- PbSi3C4 (Cm): GFN1-xTB (tight binding) arithmetic mean of the Voigt and Reuss shear moduli 106.0 GPa, Hill Young's modulus EH 264.6 GPa, Poisson's ratio from the Hill-averaged bulk and shear moduli 0.248, polycrystalline longitudinal elastic wave velocity vl 7.506 km s⁻¹, shear sound speed (polycrystalline) 4.343 km s⁻¹
- rock-salt silver monobromide, started as rocksalt: GFN1-xTB (tight binding) arithmetic mean of the Voigt and Reuss shear moduli 10.83 GPa, Hill Young's modulus EH 30.48 GPa, stiffness matrix element C11 85.41 GPa, stiffness matrix element C12 39.51 GPa, stiffness matrix element C44 6.20 GPa, Poisson's ratio from the Hill-averaged bulk and shear moduli 0.407; vs experiment: shear modulus = 8.7 GPa (treated as isotropic solid), Young's modulus = 24.7 GPa, C11 = 56.3 GPa (bromyrite, single crystal, 299 K), C12 = 32.8 GPa (rock salt, single crystal), C44 = 7.28 GPa (rock salt, single crystal), Poisson's ratio = 0.398 (rock salt, 298 K, Hill average of single-crystal constants, ultrasonic pulse)
- V4NbN5 (R-3m): MACE-MPA-0 (machine-learned potential) arithmetic mean of the Voigt and Reuss shear moduli 98.47 GPa, Hill Young's modulus EH 263.7 GPa, stiffness matrix element C11 395.1 GPa, stiffness matrix element C12 205.6 GPa, stiffness matrix element C13 219.0 GPa, stiffness matrix element C33 381.0 GPa
- PtNiCu (P3m1): EAM (force field) arithmetic mean of the Voigt and Reuss shear moduli 51.23 GPa, Hill Young's modulus EH 139.3 GPa, stiffness matrix element C11 259.5 GPa, stiffness matrix element C12 139.7 GPa, stiffness matrix element C13 109.5 GPa, stiffness matrix element C33 251.1 GPa
- SnSi₃CGe₃ (Amm2, No. 38): PET-OMat-S (machine-learned potential) arithmetic mean of the Voigt and Reuss shear moduli 24.21 GPa, Hill Young's modulus EH 64.87 GPa
- cubic germanium(II) telluride (Fm3̄m, No. 225): DFT (LDA) arithmetic mean of the Voigt and Reuss shear moduli 47.32 GPa, Hill Young's modulus EH 112.5 GPa, stiffness matrix element C11 181.2 GPa, stiffness matrix element C12 -0.20 GPa, stiffness matrix element C44 29.65 GPa; vs experiment: GeTe (R3m): shear modulus = 20 GPa (resonant ultrasound spectroscopy at room temperature); GeTe (rhombohedral, R3m): Young's modulus = 58.5 GPa (ceramic, 300 K, derived from ultrasonic sound velocities)
- In₃BaNaP₄ (P4̄3m, No. 215): DFT (PBE) (remark: doubtful) arithmetic mean of the Voigt and Reuss shear moduli 6.04 GPa, Hill Young's modulus EH 17.27 GPa, stiffness matrix element C11 57.07 GPa, stiffness matrix element C12 32.70 GPa, stiffness matrix element C44 3.62 GPa, Poisson's ratio from the Hill-averaged bulk and shear moduli 0.429
- Li₃ScAs₂Mo₂O₁₄ (P1̄, No. 2): MACE-MPA-0 (machine-learned potential) arithmetic mean of the Voigt and Reuss shear moduli 35.59 GPa, Hill Young's modulus EH 90.69 GPa, Poisson's ratio from the Hill-averaged bulk and shear moduli 0.274, polycrystalline longitudinal elastic wave velocity vl 5.482 km s⁻¹, shear sound speed (polycrystalline) 3.058 km s⁻¹, Debye temperature ΘD from the average sound velocity 436.5 K
- AgInO (P4/mmm, No. 123): MACE-MPA-0 (machine-learned potential) arithmetic mean of the Voigt and Reuss shear moduli 6.69 GPa, Hill Young's modulus EH 19.53 GPa, stiffness matrix element C11 94.59 GPa, stiffness matrix element C12 75.33 GPa, stiffness matrix element C13 67.60 GPa, stiffness matrix element C33 143.6 GPa
- MgSiN₂ (magnesium silicon nitride) (P3m1, No. 156): PET-OMat-S (machine-learned potential) arithmetic mean of the Voigt and Reuss shear moduli 85.02 GPa, Hill Young's modulus EH 213.4 GPa, stiffness matrix element C11 277.3 GPa, stiffness matrix element C12 96.94 GPa, stiffness matrix element C13 60.11 GPa, stiffness matrix element C33 316.1 GPa; vs experiment: MgSiN2 (Pna21): shear modulus = 113 GPa (powder), Young's modulus = 281 GPa (powder)
- TaSi4C5 (R3m): PET-OMat-S (machine-learned potential) arithmetic mean of the Voigt and Reuss shear moduli 112.2 GPa, Hill Young's modulus EH 283.7 GPa, stiffness matrix element C11 409.4 GPa, stiffness matrix element C12 103.0 GPa, stiffness matrix element C13 79.91 GPa, stiffness matrix element C33 464.7 GPa
- Fe₂Ba₃O₅Se (P4/mmm, No. 123): MACE-MPA-0 (machine-learned potential) arithmetic mean of the Voigt and Reuss shear moduli 35.25 GPa, Hill Young's modulus EH 92.67 GPa, stiffness matrix element C11 140.5 GPa, stiffness matrix element C12 86.91 GPa, stiffness matrix element C13 46.04 GPa, stiffness matrix element C33 122.0 GPa